DFT results

Mg2La2Sb2N [I4/mmm] by PET-OMAD-S (machine-learned potential) → elastic tensor component C44 6.05 GPa, Poisson's ratio (Hill) 0.351, polycrystalline longitudinal sound velocity 3.932 km s⁻¹, transverse wave speed c_T in a polycrystalline solid 1.884 km s⁻¹, elastic-constant Debye temperature T_D 220.7 K
cubic Cu1 Sn2 [Fm-3m, #225] by rSCAN → ΔH_f 0.11 eV atom⁻¹
tetragonal PbTiO3 [P4mm], +2.25% shear strain between [001] and [100] by DD-RSH-CAM (remark: doubtful: differences from other cells or methods may come from unequal k-meshes, smearings or other settings) → theoretical lowest direct bandgap 4.435 eV
rhombohedral Se6 Sn2 Zr1 [R-3, #148], biaxially strained by -3.6% in the (0001) plane, cell otherwise fixed by r²SCAN+D3(BJ) → theoretical lowest direct bandgap 0.910 eV
monoclinic Al1 B1 Ga1 In1 P4 [Pm, #6], ε = -3.6% along [001], all other strain components zero by MACE-MPA-0 (machine-learned potential) (remark: without LO-TO splitting) → ω_max(Γ) 537 1/cm
TiTaSi4 [F222] by r²SCAN → bulk resistivity at room temperature 11.9 μΩ-cm
monoclinic lead hafnate [P2_1/m, #11] by r²SCAN → elastic-constant Debye temperature T_D 313.0 K
hexagonal Al1 B4 Mo1 [P6/mmm, #191] by PET-OMat-S (machine-learned potential) → B_0 243 GPa
orthorhombic As1 Mo1 P1 [Cmc2_1, #36], ε_biax = -1.5% in the (001) plane by LAK → DOS within ~0.2 eV of E_F 0.140 states/eV per atom
MoNi5 [Cmmm] by PBEsol → average volume per atom 11.1 A^3/atom
YLuV2O8 [I-4] by PBEsol → theoretical lowest direct bandgap 2.657 eV
rhombohedral Na1 Rh1 Se2 [R-3m, #166] by r²SCAN → ΔH_f -0.83 eV atom⁻¹
orthorhombic Cr1 Ti2 [Cmcm, #63], under an applied pressure of 8 GPa by r²SCAN → lowest ω_opt(Γ) (< 0 if imaginary) 117.5 1/cm
Ag2FeVS4 [Amm2] by MACE-MPA-0 (machine-learned potential) (remark: not the ground state; doubtful) → average volume per atom 21.6 A^3/atom
BaCu3In [I4mm] by PBEsol → DOS within ~0.2 eV of E_F 0.414 states/eV per atom
4H-elemental silver by HSE06 (remark: without LO-TO splitting) → ω_max(Γ) 151 1/cm
NbRh3 [Pm-3m] by PET-OMat-S (machine-learned potential) → lowest ω_opt(Γ) (< 0 if imaginary) 145.4 1/cm
monoclinic B2 Cl3 I3 [Pm, #6], under an applied pressure of 4.5 GPa by HSE06+D3 → lowest ω_opt(Γ) (< 0 if imaginary) 40.97 1/cm
tetragonal Al1 Ga1 Ni2 [P4/mmm, #123] by r²SCAN → bulk resistivity at room temperature 7.5 μΩ-cm
TaNb3Ni2 [Fmm2] by r²SCAN → crystal density 10.27 g cm⁻³, mean nearest-neighbour distance 2.563 angstrom, a-axis length 4.853 angstrom, unit-cell edge length b 8.723 angstrom, c 8.816 angstrom, mean separation ⟨d⟩ between tantalum and its 15 closest neighbors 2.987 angstrom
tetragonal Li1 Mn1 Sb1 [P4/nmm, #129] by PBEsol (remark: not the ground state) → a-axis length 4.375 angstrom, c 6.524 angstrom, crystal density 4.883 g cm⁻³, mean nearest-neighbour distance 2.709 angstrom
orthorhombic Al3 As1 P2 [Imm2, #44], biaxially strained by +1.6% in the (001) plane, cell otherwise fixed by r²SCAN → strain-induced change in total energy 6.380 meV atom⁻¹, mean in-plane stress σ_∥ (positive = tensile) 2.920 GPa
anatase (titania) by r²SCAN → average volume per atom 11.4 A^3/atom; vs measured: volume 11.37 Å³/atom (298 K, diffraction)
TiCoMo [Imma] by r²SCAN → lowest ω_opt(Γ) (< 0 if imaginary) 60.46 1/cm